Calculated properties

HSE06 run on ZnGaInO4 (R3m) finished: calculated maximum gap around the Fermi energy = 2.969 eV, calculated occupied-unoccupied gap = 2.969 eV [experiment: ZnGaInO4 (R-3m): band gap 3.27 eV (powder, optical gap)]
r2SCAN run on ordered Ga0.4Al0.6As (Cm) finished: calculated maximum gap around the Fermi energy = 1.790 eV, calculated occupied-unoccupied gap = 1.790 eV